HSE06 predicts that Al3P2As (P-4m2) (at 2 GPa) has a calculated direct gap Eg,dir of 2.083 eV.
PBEsol gives kesterite-type CZTSe (pressure: 3 GPa) an average volume per atom of 22 Å3/atom. In the lab, Cu2ZnSnSe4 (I-42m) at ambient pressure shows a volume of 22.93 Å³/atom (diffraction).
r²SCAN gives Mg3Zn2Se5 (R-3m) a calculated band gap Eg of 1.1 eV.
SCAN predicts that cubic AlMnMoW (F-43m) has an average volume per atom of 15 Å3/atom.
r²SCAN gives trigonal Mo2SSe3 (P-3m1) a calculated band gap Eg of 0.0 eV.
LDA predicts that tetragonal CuLiSc2Te4 (I-42m) has a C13 of 35.90 GPa, a C33 of 49.41 GPa, a C44 of 6.52 GPa, a νH of 0.426, a longitudinal sound velocity vl (polycrystalline) of 3.192 km s⁻¹ and a polycrystalline transverse sound velocity of 1.147 km s⁻¹.
r²SCAN predicts that BeZn2S2Se (P3m1) has a heat of formation of -0.9 eV atom⁻¹.
HSEsol predicts that tetragonal Mg2O3Zn (I4/mmm) (uniaxial [001] strain of +1.6%, laterally clamped) has a calculated band gap Eg of 4.0 eV.
PBEsol predicts that trigonal Cd3SSeTe (P3m1) has a heat of formation of -0.4 eV atom⁻¹.
HSE06 predicts that tetragonal LaLiMgPd2 (I-4m2) (uniaxial [100] strain of +1.6%, laterally clamped) has a calculated band gap Eg of 0.0 eV.
HSE06 predicts that orthorhombic BaCa2Zn2 (Cmmm) has a wavenumber of the lowest-lying optical phonon at the Brillouin zone centre (negative if imaginary) of 53.95 cm^-1.
PBEsol predicts that hexagonal Cu3Mo (P63/mmc) (at the lattice parameters of MoIr3) has a calculated band gap Eg of 0.0 eV.
LDA predicts that monoclinic AlAs2In3PSb (Cm) has an average volume per atom of 27 Å3/atom.
PBEsol predicts that BeZnTe2 (P-4m2) (+0.8% uniaxial strain along [110]) (remark: without LO-TO splitting) has a highest-frequency Γ mode without LO–TO splitting of 468 cm^-1.
r2SCAN+D3(BJ) predicts that monoclinic Bi3SbTe6 (Cm) has a heat of formation of -0.2 eV atom⁻¹.
PET-OMat-S (machine-learned potential) gives tetragonal CaPt3Si (I4mm) a C44 of 48.77 GPa, a νH of 0.331, a longitudinal sound velocity vl (polycrystalline) of 4.131 km s⁻¹, a polycrystalline transverse sound velocity of 2.078 km s⁻¹ and a Debye temperature from elastic constants of 264.1 K.
MS-B86bl gives CuInBi (P63mc) an electronic density of states near the Fermi level (within about 0.2 eV) of 0.448 states/eV per atom.
MACE-MPA-0 (machine-learned potential) predicts that Pb6STe5 (P-3m1) has an average volume per atom of 34 Å3/atom.
MACE-MPA-0 (machine-learned potential) gives rhombohedral Al3Bi2GaP2 (R3m) (+1.5% equibiaxial strain in (0001)) an energy relative to the unstrained structure of 3.334 meV/atom and a half-trace of the in-plane stress tensor (compression negative) of 1.350 GPa.
LDA predicts that orthorhombic CaSn2Te3 (Immm) (remark: doubtful) has a directionally averaged hole effective mass (harmonic mean) of 0.096 m_0.
PBEsol on HSE06 bands+SOC gives trigonal AlGaN3Sc (P3m1) a hole drift mobility μp (⊥ c, T = 300 K) of 34.84 cm2/V·s, a hole mobility parallel to c at T = 300 K of 243.4 cm2/V·s, a mean μp within the strained plane at T = 300 K of 34.84 cm2/V·s and a 300 K hole mobility in the direction normal to the strained plane of 243.4 cm2/V·s.
PBEsol gives trigonal C2Zr3 (P-3m1) a room-temperature resistivity of 30 μΩ·cm.
PBEsol gives tetragonal AsBaCdH (P4/nmm) (remark: without LO-TO splitting) a highest-frequency Γ mode without LO–TO splitting of 785 cm^-1.
r²SCAN gives Rb2Ag2ThO4 (C2/m) (on the lattice of Rb2Na2ThO4) a static dielectric constant κ of 12.